Simulation summary

PbHgBr4 (space group C2/m) by DFT (r2SCAN) → high-frequency relative permittivity 4.70
yttrium palladium telluride (Y₄PdTe₄) (space group P4̄3m, #215) by DFT (r2SCAN) → width of the hyperbolic energy window 0.00 eV, C* value in CIELAB colour space 25, L* 51, a* 25, CIE b* 1, minimum plasma frequency over polarization directions 4.78 eV
Sr2OsN3 (space group Immm) by rev-vdW-DF2 → V/N 16.0 Å3/atom
RbAsSe2 (space group P21/c) by r²SCAN+rVV10 → formation energy from the elements -0.68 eV/atom
ZrNi2Si2 (space group I4/mmm) by DFT (r2SCAN) → width of the hyperbolic energy window 0.00 eV, C* value in CIELAB colour space 4, L* 72, a* 3, CIE b* 2, minimum plasma frequency over polarization directions 4.67 eV
copper magnesium oxide (CuMg₂O₃) (space group C2/m, #12) by DFT (r2SCAN) → magnetization M 0.00 μ_B/atom
InSb₂S₄I (space group C2/m, #12) by r²SCAN+rVV10 (remark: without LO-TO splitting) → maximum zone-center phonon frequency (no LO-TO splitting) 295 cm-1
tetragonal magnesium fluoride by hybrid DFT (HSE06) → calculated E_g 9.54 eV; vs measured: band gap = 12.4 eV (reflectance)
CuInGeSe₄ (space group I4̄, #82) by DFT (r2SCAN) → largest principal effective mass of holes 0.88 m_e, energy separation to the next band at the valence band maximum 0.07 eV, minimum CB to CB+1 separation ΔE_min around the CBM 1.15 eV, smallest energy separation to the next band among states near the valence band maximum 0.00 eV, splitting between the spin-up and spin-down conduction band minima 0.00 eV, splitting between the spin-up and spin-down valence band maxima 0.00 eV
Rh₂SbTe₂ (space group P6₃/mmc, #194) by DFT (r2SCAN) → r2SCAN resistivity of a square wire of width 8 nm at 300 K 43.6 μΩ·cm
rubidium niobium sulfide (RbNbS₃) (space group Cmc2₁, #36) by r²SCAN+rVV10 → V/N 25.8 Å3/atom
Si(OH)₂F₂ (space group P2₁/c, #14) by hybrid DFT (HSE06) → calculated minimum direct energy gap 8.30 eV